DFT results

Sc₂PdGa₃ [P3m1]
functional: GGA-PBEsol
energy of formation: -0.74 eV per atom

PdNi₂Zn₃ [P4/mmm]
functional: r²SCAN
density of states within about 0.4 eV of the Fermi level: 0.350 states/eV per atom

HfV₂WO₁₀ [P4]
functional: GGA-PBEsol
bulk modulus: 108 GPa

BaSr₂Zn₃O₆ [C2], at 6 GPa
functional: r²SCAN
calculated smallest direct gap: 2.998 eV

tau-MnAl [P4/mmm], -2.4% biaxial strain in the (110) plane
functional: HSE
calculated band gap: 0.00 eV

InGaSeTe [P3m1], -1.5% biaxial strain in the (0001) plane, other dimensions held
functional: r2SCAN+D4+SOC
calculated smallest direct gap: 0.371 eV

MgIn₂S₄ [I-4]
functional: r²SCAN
mean electron mass: 0.27 electron masses

Zn₂HfSnO₆ [R3]
functional: HSE
energy of mixing from ZnSnO3 and ZnHfO3 in the R-3 structure: 19.53 meV/atom

Ca₂Au₂AsSb [P3m1]
functional: OFR2
volume: 23.1 Å³ per atom

rutile SnO2 [P42/mnm]
functional: rigid-ion Morse (force field)
volume: 12.0 Å³ per atom
lab value: volume = 11.92 Å³/atom (diffraction)

Mg₂CdZnO₄ [P4mm], -1.5% biaxial strain in the (001) plane
functional: r²SCAN
lattice constant a: 3.059 Å
lattice constant c: 9.038 Å
density: 5.701 g/cm³
mean distance to the nearest neighbour: 2.080 Å
shortest distance from Mg to its first shell of neighbours: 2.009 Å
longest distance from Mg to its first shell of neighbours: 2.166 Å

Ga₃AlP₃Sb [Amm2]
functional: PET-OMAD-S (machine-learned potential)
energy of formation: -0.29 eV per atom

Rb4Li2BiSb [Amm2], -1.5% uniaxial strain along [001]
functional: HSE12
calculated smallest direct gap: 1.408 eV
energy relative to the unstrained cell: 0.469 meV/atom
uniaxial stress, positive in tension: -0.247 GPa

Pb₃HgSTe₃ [R3m]
functional: PET-MAD-S 1.6 (machine-learned potential)
remark: doubtful: the cell is unstable against strain in DFT
elastic constant C11: 52.80 GPa
elastic constant C12: 47.20 GPa
elastic constant C13: 34.52 GPa
elastic constant C33: 63.52 GPa
elastic constant C44: -3.43 GPa

VMo₂AlC₂ [P6₃/mmc]
functional: GGA-PBEsol
energy of formation: -0.35 eV per atom

MgZnSeS [P1], +2.4% biaxial strain in the (001) plane
functional: r²SCAN
remark: without LO-TO splitting
top optical phonon: 342 cm⁻¹